We ran HSE06 hybrid DFT on tetragonal Ga₂BiP (#122) and found that its computed Eg^dir is 0.55 eV.

We ran r²SCAN+U+rVV10 on rhombohedral K₂Mn₃Br₈ (#166) and found that its computed Eg^dir is 3.60 eV.

We ran HSE06 hybrid DFT on Sr2MnSbO6 (I4/m) and found that its computed Eg^dir is 2.76 eV.

When Li2SnGeS4 (Cm) is calculated with HSE06 hybrid DFT, the computed Eg^dir is 2.85 eV.

We ran r²SCANh on kesterite Cu2ZnSiS4 (I-4) and found that its computed Eg^dir is 2.86 eV, its volumetric mass density is 4.03 g/cm^3 and its energy above the lowest-energy combination of other phases is -24 meV per atom. Experiment gives Cu2ZnSiS4 (wurtz-stannite, Pmn21) a smallest direct gap of 3.39 eV (single crystal, E perpendicular to c, extrapolated to 0 K, piezoreflectance). Experiment gives Cu2ZnSiS4 (α, orthorhombic) a density of 3.94 g/cm³ (experimental density).

When corundum-type Mg4Ta2O9 (P-3c1) is calculated with HSE06 hybrid DFT, the computed Eg^dir is 5.98 eV.

When orthorhombic Zn₂PtO₄ (#74) is calculated with HSE06 hybrid DFT, the computed Eg^dir is 2.75 eV.

We ran HSE06 hybrid DFT on monoclinic BiSb₃O₉ (#11) and found that its computed Eg^dir is 3.84 eV.

When monoclinic samarium digermanate (Sm₂Ge₂O₇) (#12) is calculated with HSE06 hybrid DFT (remark: 4f levels left out), the computed Eg^dir is 5.77 eV and the computed Eg^SOC is 5.77 eV.

When trigonal NdPdI (#164) is calculated with HSE06 hybrid DFT (remark: 4f levels left out), the computed Eg^dir is 0.92 eV.

We ran HSE06 hybrid DFT on rhombohedral InSnTe₃ (#148) and found that its computed Eg^dir is 0.96 eV.

When zircon-type hafnium(IV) silicate is calculated with HSE06 hybrid DFT, the computed Eg^dir is 7.66 eV.

We ran PBE0 on zinc blende ZnTe and found that its computed Eg^dir is 2.78 eV, its volumetric mass density is 5.53 g/cm^3 and its energy above the lowest-energy combination of other phases is -425 meV per atom. In the lab, it shows a band gap of 2.26 eV (bulk) and a density of 5.668 g/cm³ (sphalerite).

We ran r²SCAN+rVV10 on rhombohedral ordered Mg₀.₅Zn₀.₅Te₀.₅Se₀.₅ (#160) and found that its computed Eg^dir is 2.17 eV.

We ran HSE06 hybrid DFT on orthorhombic Ba₂YInTe₅ (#36) and found that its computed Eg^dir is 1.45 eV. Measurements on it find a band gap of 1.36 eV (powder, diffuse reflectance).

We ran HSE06 hybrid DFT on Zn2SnGeN4 (I-4) and found that its computed Eg^dir is 2.03 eV and its computed Eg^SOC is 2.03 eV.

When LaLuO3 (Pnma) is calculated with HSE06 hybrid DFT, the computed Eg^dir is 6.36 eV, the volumetric mass density is 8.19 g/cm^3 and the energy above the lowest-energy combination of other phases is 9 meV per atom. When it is measured, the optical gap is 5.6 eV (perovskite).

When rhombohedral K₂Sn₂O₃ is calculated with HSE06 hybrid DFT, the computed Eg^dir is 1.73 eV.

We ran HSE06 hybrid DFT on orthorhombic RuGa₂ (#70) and found that its computed Eg^dir is 1.50 eV and its computed Eg^SOC is 0.58 eV. As measured, it has a band gap of 0.42 eV.

We ran HSE06 hybrid DFT on tetragonal tribarium silicate (Ba₃SiO₅) (#140) and found that its computed Eg^dir is 5.07 eV, its computed Eg^SOC is 5.01 eV, its volumetric mass density is 5.76 g/cm^3 and its energy above the lowest-energy combination of other phases is -1 meV per atom.

When GeP4S7 (P-3m1) is calculated with HSE06+D3, the computed Eg^dir is 0.42 eV, the volumetric mass density is 3.39 g/cm^3 and the energy above the lowest-energy combination of other phases is 286 meV per atom.

We ran HSE06 hybrid DFT on rhombohedral Ge₅Te₆ (#148) and found that its computed Eg^dir is 1.01 eV, its volumetric mass density is 5.42 g/cm^3 and its energy above the lowest-energy combination of other phases is 49 meV per atom.

When triclinic Y₄Zr₃O₁₂ (#2) is calculated with HSE06 hybrid DFT, the computed Eg^dir is 5.98 eV.

We ran HSE06 hybrid DFT on Ba3Al2P4 (Pnma) and found that its computed Eg^dir is 2.02 eV.